## Ni3CoGe2Si2 (space group Pm)
DFT-PBE results
calculated density: 7.049 g/cm³
mean nearest-neighbour distance: 2.309 Å
lattice constant a: 5.292 Å
unit-cell parameter b: 3.346 Å
c: 5.807 Å
lattice parameter β (conventional cell): 90.04 deg

## NiP2F12 (space group I-42d)
PBE+U results
calculated Eg sampled on the k-grid (possibly larger than the full-zone gap, set to 0 when less than 0.1 eV): 4.39 eV

## Ga2TeSe (space group R3m), (0001)-plane biaxial strain: -1%
SevenNet-0+D3(BJ) (machine-learned potential) results
remark: without LO-TO splitting
highest Γ-point phonon frequency: 277 cm⁻¹

## SnGeO4 (space group I-4)
DFT-PBE results
remark: without LO-TO splitting
highest Γ-point phonon frequency: 818 cm⁻¹

## Bi4Ag4Hf2SrBa (space group R3m)
DFT-PBEsol results
volume: 27.9 Å³/atom

## GeSi2N4 (space group P2_1/m), ε_[010] = -1.6%, uniaxial
DFT-PBEsol results
remark: doubtful
strain energy Es: 4.160 meV atom⁻¹

## manganese iron telluride MnFeTe2, sheet, uniaxially strained in-plane by +2%, normal to a shortest lattice vector
PW91 results
density of states within about 0.2 eV of the Fermi energy: 0.598 states/eV per atom
spin polarisation near the Fermi level: 52.37 %
max. atomic spin moment ms: 2.082 μ_B

## ZrTaW4N6 (space group P3m1), +1.5% biaxial strain in the (0001) plane, other dimensions held
DFT-PBE results
density of states within about 0.4 eV of the Fermi energy: 0.443 states/eV per atom

## magnesium germanium nitride (MgGeN2) (space group P3m1), (0001)-plane biaxial strain: +0.8%
DFT-PBEsol results
strain energy Es: 1.400 meV atom⁻¹
half-trace of the in-plane stress tensor (compression negative): 2.445 GPa

## SnGePb14 (space group P-42m)
DFT-PBE results
remark: without LO-TO splitting
highest Γ-point phonon frequency: 153 cm⁻¹

## calcium tin iodide Ca3SnI8 (space group P3m1)
optB88-vdW results
volume: 40.4 Å³/atom

## CaSc2Ge2 (space group P4mm)
hybrid DFT (HSE06) results
calculated bandgap: 0.75 eV

## scandium orthoniobate (ScNbO4) (space group P-4m2)
GLLB-SC results
calculated bandgap: 3.99 eV
measured: ScNbO4 (monoclinic wolframite-type, P2/c): band gap 4.8 eV (powder, UV-vis diffuse reflectance)

## Ga3InN3As (space group P3m1), ε_[0001] = +2.4%, uniaxial
DFT-PBEsol results
mean transverse normal strain: -0.659 %

## platinum palladium silicide PtPdSi2 (space group Pmn2_1), ε_[010] = +3%, uniaxial
DFT (r2SCAN) results
lattice constant a: 3.496 Å
unit-cell parameter b: 5.751 Å
c: 6.009 Å
calculated density: 9.832 g/cm³
mean nearest-neighbour distance: 2.435 Å
minimum first-shell distance around Si: 2.432 Å

## rutile GeO2 (space group P42/mnm)
HSE06@PBE results
calculated bandgap: 3.46 eV
measured: band gap 4.68 eV (rutile)

## PdNi (space group R-3m)
DFT-PBEsol results
density of states within about 0.2 eV of the Fermi energy: 1.605 states/eV per atom
Fermi velocity averaged over the Fermi surface: 2.917 10⁵ m/s
spin polarisation near the Fermi level: -75.84 %
max. atomic spin moment ms: 0.781 μ_B

## full-Heusler Co2VSi
WC results
total magnetic moment per atom: 0.68 Bohr magnetons per atom

## Ti4NiCu3Al4 (space group Pm), -1.5% biaxial strain in the (001) plane
DFT-PBE results
volume: 14.3 Å³/atom

## ScLaSi2O7 (space group C2), (001)-plane biaxial strain: -2%
DFT-PBE results
maximum distance from Sc to its first-shell neighbors: 2.218 Å
strain component in the direction normal to (001): 2.197 %

## niobium(IV) sulfide (NbS2) (space group I4_1/a)
DFT-PBEsol results
calculated density: 4.386 g/cm³
mean nearest-neighbour distance: 2.356 Å
lattice constant a: 11.75 Å
c: 6.888 Å
average distance from the S site to its 3 nearest neighbors: 2.454 Å
measured: NbS2 (phase not stated): density 4.4 g/cm³

## Ca6GaN5 (space group P63/mcm)
DFT-PBE results
volume: 17.6 Å³/atom

## β-trisilicon tetranitride (space group P6_3/m), under an applied pressure of 6 GPa
DFT-PBEsol results
lattice constant a: 7.565 Å
c: 2.890 Å
calculated density: 3.253 g/cm³
mean nearest-neighbour distance: 1.723 Å
minimum first-shell distance around Si: 1.721 Å
maximum distance from Si to its first-shell neighbors: 1.729 Å
measured: Si3N4 (P63/m) at ambient pressure: a = 7.604, c = 2.906 Å (295 K, diffraction); Si3N4 (β, P63/m) at ambient pressure: density 3.2 g/cm³ (whisker)

## Pb2ZnS2Se (space group Cm)
PET-MAD-S 1.6 (machine-learned potential) results
lowest Γ-point phonon frequency excluding acoustic modes (imaginary reported as negative): 38.27 cm⁻¹

## Al2Ga2SbAs3 (space group Fmm2)
GFN1-xTB (tight binding) results
volume: 23.9 Å³/atom

## diniobium pentoxide (Nb2O5) (space group Pbam)
PBE+D2 results
remark: doubtful: it includes the strain energy of another functional's geometry
formation energy from the elements: -2.58 eV atom⁻¹
measured: Nb2O5 (phase not stated): formation enthalpy -463.2 kcal/mol (298 K)

## SnZrSrBaO6 (space group F-43m), (001)-plane biaxial strain: +1.6%
DFT-PBE results
calculated smallest valence-to-conduction band gap at the same k-point: 4.153 eV

## HfSiN2O (space group Cc)
DFT (r2SCAN) results
CBM effective mass: 0.53 m0

## Si3C2Ge (space group P3m1)
DFT (r2SCAN) results
lattice constant a: 3.258 Å
c: 8.553 Å
calculated density: 3.822 g/cm³
mean nearest-neighbour distance: 1.967 Å

## orthorhombic tritantalum pentanitride, -3.6% (001) biaxial strain, out-of-plane dimension fixed
DFT-PBE results
CBM effective mass: 0.35 m0

## platinum monogermanide (PtGe) (space group F-43m), under an applied pressure of 4 GPa
DFT (r2SCAN) results
volume: 20.9 Å³/atom
measured: PtGe (Pnma) at ambient pressure: volume 16.08 Å³/atom (diffraction)

## InSc4B2N7 (space group Cm), (001)-plane biaxial strain: -1%
DFT-PBE results
lattice constant a: 13.32 Å
unit-cell parameter b: 2.987 Å
c: 8.435 Å
calculated density: 4.198 g/cm³
mean nearest-neighbour distance: 1.865 Å
minimum first-shell distance around B: 1.380 Å